Computed values

HSE06@PBE run on In2SeS, ultrathin sheet finished: theoretical electronic band gap = 2.6 eV
HSE06@PBE run on GeSi3 (P2/m), +1% [100] uniaxial strain finished: theoretical electronic band gap = 0.8 eV
GW (G0W0@LDA) run on wurtzite aluminum antimonide finished: theoretical electronic band gap = 1.3 eV [lab value: AlSb (sphalerite, F-43m): band gap = 1.6 eV (298 K)]
HSE06@PBE run on wurtzite gallium(III) phosphide, +1% [1-100] uniaxial strain finished: theoretical electronic band gap = 2.0 eV [lab value: GaP (P63mc): band gap = 2.19 eV (nanostructure, film, 10 K, photoluminescence excitation)]
DFT-LDA run on CdSnO2 (P4mm) finished: theoretical electronic band gap = 0.5 eV
GW (G0W0@PBE) run on rock-salt CsBr (Fm-3m) finished: theoretical electronic band gap = 6.7 eV [lab value: CsBr (Pm-3m): band gap = 7.3 eV]
HSEsol run on cubic perovskite barium titanium oxide finished: theoretical electronic band gap = 3.0 eV [lab value: band gap = 3.41 eV (thermal gap from high-temperature equilibrium conductivity (above 600 C), conductivity minimum vs PO2)]
GGA-PBEsol run on LiFe2ZnAs2 (Pmma), +1% biaxial strain in the (001) plane finished: theoretical electronic band gap = 0.0 eV
GGA-PBE run on Be3GaPBi2 (P-6m2), on the lattice of Be3InPBi2 finished: theoretical electronic band gap = 0.0 eV
PBE+D3 run on In2GaAlO6 (Cm), +2.25% [010] uniaxial strain finished: theoretical electronic band gap = 2.0 eV
GW (G0W0@PBE) run on cubic LaAlO3 (Pm-3m), -4.5% uniaxial strain along [111] finished: theoretical electronic band gap = 4.5 eV [lab value: unstrained LaAlO3 (R-3c): band gap = 5.6 eV (single crystal, optical measurement)]
HSE06@PBE run on HZO (Pc), ε = +2.4% along [010], all other strain components zero finished: theoretical electronic band gap = 6.0 eV
HSE06+D3(BJ) run on GdGaAl2O6 (Cm) finished: theoretical electronic band gap = 4.7 eV
PBE+D4 run on cuprous aluminum chloride (P2/m) finished: theoretical electronic band gap = 1.5 eV [lab value: CuAlCl4 (P-42c): optical gap = 4.39 eV (powder, diffuse reflectance)]
GGA-PBEsol run on Mn4AuZn3 (P4/mmm), -1% uniaxial strain along [100] finished: theoretical electronic band gap = 0.0 eV
DFT-LDA run on Au2O3I (R-3m), at 12 GPa finished: theoretical electronic band gap = 0.0 eV
mBJ run on B20 cobalt monosilicide, under biaxial strain of +3% in the (001) plane finished: theoretical electronic band gap = 0.0 eV
GGA-PBEsol run on Au2CuSn3 (P-3m1) finished: theoretical electronic band gap = 0.0 eV
PBEsol0 run on Al2GeSiO7 (Cm) finished: theoretical electronic band gap = 6.0 eV
GGA-PBE run on Ga5PAs4 (I-4), under biaxial strain of +0.75% in the (001) plane finished: theoretical electronic band gap = 0.3 eV [lab value: unstrained Ga5PAs4 (alloy, F-43m): band gap = 1.62 eV (300 K)]
GGA-PBE run on Li2TaNbO6 (R-3), under biaxial strain of +1.6% in the (0001) plane finished: theoretical electronic band gap = 2.8 eV
GGA-PBEsol run on B8 FeO (P63/mmc), +4.5% uniaxial strain along [11-20], other dimensions held finished: theoretical electronic band gap = 0.0 eV
HSE run on Al4PSb2As (Pm) finished: theoretical electronic band gap = 1.2 eV
GW (G0W0@PBE) run on InAl2P2Sb (P3m1) finished: theoretical electronic band gap = 1.2 eV